{"compound": "YInGe₂O₇", "space_group": "C2, no. 5", "system": "-2% (001) biaxial strain", "method": "GGA-PBEsol", "remark": "without LO-TO splitting", "maximum zone-center phonon frequency (no LO-TO splitting) [cm^-1]": 904}
{"compound": "V₄Mo", "space_group": "R-3m, no. 166", "system": "external pressure of 12 GPa", "method": "GGA-PBEsol", "remark": "without LO-TO splitting", "maximum zone-center phonon frequency (no LO-TO splitting) [cm^-1]": 291}
{"compound": "B₅PAs₂Sb₂", "space_group": "Imm2, no. 44", "method": "PET-OMat-S (machine-learned potential)", "remark": "without LO-TO splitting", "maximum zone-center phonon frequency (no LO-TO splitting) [cm^-1]": 687}
{"compound": "MgGa₂SnN₄", "space_group": "I-42m, no. 121", "method": "HSE", "remark": "without LO-TO splitting", "maximum zone-center phonon frequency (no LO-TO splitting) [cm^-1]": 686}
{"compound": "BaSnZnSb₂", "space_group": "Cmc2₁, no. 36", "method": "PET-MAD-S 1.6 (machine-learned potential)", "remark": "without LO-TO splitting", "maximum zone-center phonon frequency (no LO-TO splitting) [cm^-1]": 148}
{"compound": "FePtNi₁₀", "space_group": "C2/m, no. 12", "system": "uniaxial [010] strain of -1.6%", "method": "EAM (force field)", "remark": "without LO-TO splitting", "maximum zone-center phonon frequency (no LO-TO splitting) [cm^-1]": 318}
{"compound": "Ta3Ni", "space_group": "P4/mmm", "method": "EAM (force field)", "remark": "without LO-TO splitting", "maximum zone-center phonon frequency (no LO-TO splitting) [cm^-1]": 200}
{"compound": "Na₂ThBr₆", "space_group": "P-31m, no. 162", "method": "r2SCAN+D3(BJ)", "remark": "without LO-TO splitting", "maximum zone-center phonon frequency (no LO-TO splitting) [cm^-1]": 189}
{"compound": "Mg₂Ni₄AsP₃", "space_group": "Amm2, no. 38", "system": "sheared by +5.4% between the [100] and [001] axes", "method": "r²SCAN", "remark": "without LO-TO splitting", "maximum zone-center phonon frequency (no LO-TO splitting) [cm^-1]": 479}
{"compound": "Y₂FeZnC", "space_group": "P4/mmm, no. 123", "system": "uniaxial [110] strain of +3.6%", "method": "AM05", "remark": "without LO-TO splitting", "maximum zone-center phonon frequency (no LO-TO splitting) [cm^-1]": 775}
{"compound": "Be2CuAlTe4", "space_group": "I-42m", "system": "at 4.5 GPa", "method": "PET-OMat-S (machine-learned potential)", "remark": "without LO-TO splitting", "maximum zone-center phonon frequency (no LO-TO splitting) [cm^-1]": 500}
{"compound": "φ-AgIn₂", "space_group": "I4/mcm, no. 140", "method": "HSE", "remark": "without LO-TO splitting", "maximum zone-center phonon frequency (no LO-TO splitting) [cm^-1]": 175}
{"compound": "W₃Ru", "space_group": "Immm, no. 71", "method": "SevenNet-l3i5 (machine-learned potential)", "remark": "without LO-TO splitting", "maximum zone-center phonon frequency (no LO-TO splitting) [cm^-1]": 209}
{"compound": "CsAuZnSe₂", "space_group": "Cmme, no. 67", "method": "r²SCAN", "remark": "without LO-TO splitting", "maximum zone-center phonon frequency (no LO-TO splitting) [cm^-1]": 227}
{"compound": "TiSi₃O₈", "space_group": "Pmmm, no. 47", "method": "GGA-PBEsol", "remark": "without LO-TO splitting", "maximum zone-center phonon frequency (no LO-TO splitting) [cm^-1]": 917}
{"compound": "magnesium orthogermanate", "space_group": "Fddd, no. 70", "method": "PET-OMat-S (machine-learned potential)", "remark": "without LO-TO splitting", "maximum zone-center phonon frequency (no LO-TO splitting) [cm^-1]": 748, "experimental value": "Mg2GeO4 (Fd-3m): highest zone-centre phonon = 777 cm⁻¹ (powder, Raman)"}
{"compound": "InHgF₃", "space_group": "Pm-3m, no. 221", "method": "LDA", "remark": "without LO-TO splitting", "maximum zone-center phonon frequency (no LO-TO splitting) [cm^-1]": 435}
{"compound": "copper aluminum selenide", "space_group": "P4₂/m, no. 84", "system": "+1.5% (001) biaxial strain", "method": "MACE-MPA-0 (machine-learned potential)", "remark": "without LO-TO splitting", "maximum zone-center phonon frequency (no LO-TO splitting) [cm^-1]": 394}
{"compound": "ScIn₃GaN₅", "space_group": "R3m, no. 160", "method": "r²SCAN", "remark": "without LO-TO splitting", "maximum zone-center phonon frequency (no LO-TO splitting) [cm^-1]": 671}
{"compound": "MgAgAs", "space_group": "P4/nmm", "method": "HSE", "remark": "without LO-TO splitting", "maximum zone-center phonon frequency (no LO-TO splitting) [cm^-1]": 243}
{"compound": "D022 TaNi3", "space_group": "I4/mmm", "system": "-3.6% biaxial strain in the (001) plane", "method": "r²SCAN", "remark": "without LO-TO splitting", "maximum zone-center phonon frequency (no LO-TO splitting) [cm^-1]": 290}
{"compound": "Li₂ZnSiS₄", "space_group": "Pmn2₁, no. 31", "method": "PET-OMat-S+D3(BJ) (machine-learned potential)", "remark": "without LO-TO splitting", "maximum zone-center phonon frequency (no LO-TO splitting) [cm^-1]": 539}
{"compound": "Ba₃Y₂S₆", "space_group": "I4/mmm, no. 139", "method": "r²SCAN", "remark": "without LO-TO splitting", "maximum zone-center phonon frequency (no LO-TO splitting) [cm^-1]": 371}
{"compound": "Rb₂KTlI₄", "space_group": "P2/m, no. 10", "system": "uniaxial [100] strain of -2.4%", "method": "r²SCAN", "remark": "without LO-TO splitting", "maximum zone-center phonon frequency (no LO-TO splitting) [cm^-1]": 108}